Simulation summary

NbWMo₂S₈ in P3m1 by PBE+D3(BJ) -> volume 18 Å^3/atom
AgAuF₄ in I4/mcm, (001) plane strained biaxially by +2% by PET-OMat-S+D3(BJ) (machine-learned potential) -> volume 15 Å^3/atom; vs expt.: unstrained AgAuF4 (I4/mcm): volume = 15.12 Å³/atom (diffraction)
HfTi₂Mo₃N₆ in P3m1 by r2SCAN meta-GGA -> volume 10 Å^3/atom
PbGeO₂ in P4mm by r²SCAN+rVV10 -> volume 16 Å^3/atom
Mg₃Zn₃S₅Se in P3m1, -0.75% uniaxial deformation along [11-20] by r2SCAN meta-GGA -> volume 22 Å^3/atom
Ga₆N₅P in Cm by DFT (PBEsol) -> volume 13 Å^3/atom
Li in Im-3m, started as bcc by DFT (PBEsol) -> volume 20 Å^3/atom; vs expt.: volume = 21.61 Å³/atom (293 K, diffraction)
SnSi5 in P3m1 by GFN1-xTB (tight binding) -> volume 23 Å^3/atom
fluorite-type CoSi₂ in Fm-3m, (001) plane strained biaxially by +1% by DFT (PBEsol) -> volume 13 Å^3/atom; vs expt.: unstrained CoSi2 (Fm-3m): volume = 12.87 Å³/atom (diffraction)
TiSiO₄ in P6₃mc, (0001) plane strained biaxially by -0.5% by DFT (PBEsol) -> volume 21 Å^3/atom
Li₂AgSb in Cmcm by DFT-LDA -> volume 19 Å^3/atom; vs expt.: Li2AgSb (F-43m): volume = 17.83 Å³/atom (diffraction)
rutile GeO₂ in P4₂/mnm by PET-OMat-S (machine-learned potential) -> volume 10 Å^3/atom; vs expt.: volume = 9.21 Å³/atom (diffraction)
IrCoSi in Pm by r²SCAN+rVV10 (remark: doubtful) -> volume 12 Å^3/atom
LiPt4Au2Cd in Pmmm, +2.4% biaxial strain in the (001) plane by DFT-LDA -> volume 16 Å^3/atom
K₃Ca₂SbO₆ in Fddd, -1.2% uniaxial deformation along [010] by DFT (PBEsol) -> volume 15 Å^3/atom
Sn₂Si₄CGe₅ in Cm, under 2 GPa pressure by GFN1-xTB (tight binding) -> volume 21 Å^3/atom